## Cd<sub>2</sub>Zn<sub>2</sub>OTe<sub>3</sub> (C2, #5)
HSE06 results
V/N: 26.2 Å^3/atom

## BaSrAl4 (F-43m)
r2SCAN results
V/N: 24.6 Å^3/atom

## FeGaSi (F-43m)
HSEsol results
remark: doubtful: a missing or small moment may come from starting with too little spin, or none
V/N: 13.3 Å^3/atom

## Ag<sub>4</sub>O<sub>3</sub> (I4<sub>1</sub>/amd, #141)
r2SCAN results
V/N: 16.1 Å^3/atom

## Zn<sub>7</sub>S<sub>6</sub>Te (Imm2, #44)
PET-OMAD-S (machine-learned potential) results
V/N: 20.3 Å^3/atom

## ZrNbMo (P3m1)
r2SCAN results
V/N: 18.5 Å^3/atom

## ordered Mg<sub>0.25</sub>Hg<sub>0.125</sub>Zn<sub>0.625</sub>Se (P3m1, #156), [11-20] axis strained uniaxially by +1.5%
r2SCAN results
V/N: 24.5 Å^3/atom

## AlV<sub>3</sub> (Pm-3n, #223)
optB86b-vdW results
V/N: 13.6 Å^3/atom

## AlB2-type titanium diboride
PET-OMAD-S (machine-learned potential) results
V/N: 8.4 Å^3/atom
experimental value: volume 8.55 Å³/atom (diffraction)

## SnCdNaKS<sub>4</sub> (I-4, #82)
r2SCAN results
V/N: 26.8 Å^3/atom

## ZrSc<sub>2</sub>Ba<sub>3</sub>O<sub>9</sub> (P-3m1, #164), (11-20) biaxial strain, ε = +3%
MACE-MPA-0 (machine-learned potential) results
V/N: 15.6 Å^3/atom

## Ta<sub>2</sub>ZrC (Cmmm, #65), (001) biaxial strain, ε = +1%
r2SCAN+SOC results
V/N: 16.5 Å^3/atom

## TaAu<sub>3</sub>Se<sub>4</sub> (P-43m, #215)
r2SCAN results
V/N: 28.1 Å^3/atom

## Hg<sub>6</sub>S<sub>2</sub>TeSe<sub>3</sub> (P1, #1)
r2SCAN results
V/N: 29.2 Å^3/atom

## SbO2At (Cmcm), +1% biaxial strain in the (001) plane
rVV10 results
V/N: 22.0 Å^3/atom

## ZrSe<sub>2</sub>Cl<sub>2</sub> (P-1, #2)
PET-OMAD-S+D3(BJ) (machine-learned potential) results
V/N: 23.1 Å^3/atom

## PtSnO<sub>4</sub> (Fdd2, #43)
WC results
V/N: 11.5 Å^3/atom

## AuRb<sub>2</sub>I (Cmcm, #63)
PBEsol results
V/N: 41.8 Å^3/atom

## orthorhombic platinum monosilicide
MACE-MPA-0 (machine-learned potential) results
V/N: 15.2 Å^3/atom
experimental value: volume 14.79 Å³/atom (diffraction)

## Sc<sub>4</sub>ZnP<sub>4</sub>S (R3m, #160)
vdW-DF2 results
V/N: 26.2 Å^3/atom

## Hg4SSeTe2 (R3m)
LDA results
V/N: 30.5 Å^3/atom

## LuLa<sub>3</sub>S<sub>4</sub> (Cmmm, #65)
r2SCAN+SOC results
V/N: 23.9 Å^3/atom

## Ni<sub>2</sub>Te (Cmcm, #63), (010) biaxial strain, ε = +1%
r2SCAN+rVV10 results
V/N: 17.4 Å^3/atom

## TiHf<sub>2</sub>SiC<sub>4</sub> (P3m1, #156), under 2 GPa
r2SCAN results
V/N: 13.7 Å^3/atom

## Pt<sub>2</sub>RhSc (P4/mmm, #123)
r2SCAN+rVV10 results
V/N: 15.2 Å^3/atom

## SnIn<sub>2</sub>AgSr (I4mm, #107)
LDA results
V/N: 25.3 Å^3/atom

## ZrP<sub>2</sub>O<sub>6</sub>F<sub>2</sub> (P-3m1, #164), (0001) biaxial strain, ε = +3%
SevenNet-0+D3(BJ) (machine-learned potential) results
V/N: 13.6 Å^3/atom

## ordered Mg<sub>0.25</sub>Cd<sub>0.75</sub>Te (P3m1, #156)
WC results
V/N: 34.3 Å^3/atom

## AlPSe<sub>4</sub> (I-4, #82)
PET-OMAD-S (machine-learned potential) results
V/N: 25.3 Å^3/atom

## Zn2Al (Cmmm)
vdW-DF-C09 results
V/N: 14.8 Å^3/atom

## PdAuAgSn2 (P3m1)
BEEF-vdW results
V/N: 22.0 Å^3/atom

## indium(II) selenide (Cm, #8)
vdW-DF3-opt2 results
V/N: 29.6 Å^3/atom